DFT results

formula & symmetry & system & observed & functional & remark & highest optical phonon frequency at Γ [cm-1] \\
\hline
Na2MoO4 & Fd-3m & +2% biaxial strain in the (001) plane & unstrained Na2MoO4 (cubic spinel, Fd-3m): highest zone-centre phonon = 888 cm⁻¹ (powder, 300 K, Raman spectroscopy) & PBEsol & without LO-TO splitting & 888 \\
ZrS$_{2}$ & - & ultrathin sheet, lattice parameters set to SnS$_{2}$ values & - & LDA & without LO-TO splitting & 343 \\
Ba$_{2}$AgSb & Fm$\bar{3}$m & +3% (001) biaxial strain & - & TPSS & without LO-TO splitting & 85 \\
CdZnS$_{2}$ & R3m & - & - & PBE & without LO-TO splitting & 309 \\
NaSr2Ta3O10 & P4/mmm & - & - & SevenNet-l3i5+D3(BJ) (machine-learned potential) & without LO-TO splitting & 906 \\
Li$_{8}$SnO$_{6}$ & R$\bar{3}$ & - & - & PBEsol & without LO-TO splitting & 633 \\
zinc-blende GaN & F$\bar{4}$3m & - & highest zone-centre phonon = 552 cm⁻¹ & PBEsol & without LO-TO splitting & 577 \\
Hg$_{2}$BrI & I4mm & +1% (110) biaxial strain & - & PBEsol & without LO-TO splitting & 190 \\
GeSSe & - & sheet & - & PBEsol & doubtful: the k-mesh, or the interpolation on it, may be too coarse; without LO-TO splitting & 365 \\
Fe3Co3Pt2 & Pmmm & - & - & MACE-MPA-0 (machine-learned potential) & without LO-TO splitting & 214 \\
Pb$_{2}$HfSnO$_{6}$ & I4/m & - & - & SevenNet-l3i5 (machine-learned potential) & without LO-TO splitting & 736 \\
Nb3VC4 & Pm-3m & - & - & SevenNet-0 (machine-learned potential) & without LO-TO splitting & 484 \\
YAlO3 & R-3c & +1.5% biaxial strain in the (0001) plane, other dimensions held & - & PBEsol & without LO-TO splitting & 727 \\
NaCuSnN$_{2}$ & P$\bar{4}$m2 & - & - & PBE & doubtful; without LO-TO splitting & 463 \\
cubic ZrO$_{2}$ & Fm$\bar{3}$m & - & ZrO2 (monoclinic, P21/c): highest zone-centre phonon = 757 cm⁻¹ (highest Raman-active mode, Raman spectroscopy) & PET-MAD-S 1.6 (machine-learned potential) & without LO-TO splitting & 577 \\
Au$_{5}$HI$_{4}$ & I4/mmm & - & - & LDA & without LO-TO splitting & 424 \\
Sc3BBi & Pm-3m & - & - & MACE-MPA-0 (machine-learned potential) & without LO-TO splitting & 356 \\
ZrTiO$_{4}$ & I$\bar{4}$m2 & +0.5% uniaxial strain parallel to [110] & unstrained ZrTiO4 (alloy, Pbcn): highest zone-centre phonon = 799 cm⁻¹ (Raman spectroscopy) & PBEsol & without LO-TO splitting & 658 \\
BaTiO$_{3}$ & Amm2 & +1.2% (100) biaxial strain & unstrained BaTiO3 (Amm2): highest zone-centre phonon = 532 cm⁻¹ (Raman scattering) & SevenNet-l3i5 (machine-learned potential) & without LO-TO splitting & 572 \\
Mg3Zn4O7 & R3m & R3m order with 29% unlike pairs & - & rigid-ion Morse (force field) & without LO-TO splitting & 715 \\
cubic perovskite KNiF3 & Pm-3m & +1.5% biaxial strain in the (001) plane, other dimensions held & unstrained KNiF3 (cubic perovskite, Pm-3m): highest zone-centre phonon = 458 cm⁻¹ (highest of three infrared-active f1u modes, infrared absorption) & PBEsol+U & not the ground state; without LO-TO splitting & 461 \\
ReO3-type WO$_{3}$ & - & -0.8% uniaxial strain parallel to [001] & - & LDA & without LO-TO splitting & 639 \\
Ge9Si & I-4m2 & +1.2% shear strain between [001] and [100] & - & GFN1-xTB (tight binding) & without LO-TO splitting & 312 \\
B1 MgTe & - & - & MgTe (phase not stated): zone-centre TO phonon = 235 cm⁻¹ (300 K, Raman spectroscopy) & PBEsol & without LO-TO splitting & 156 \\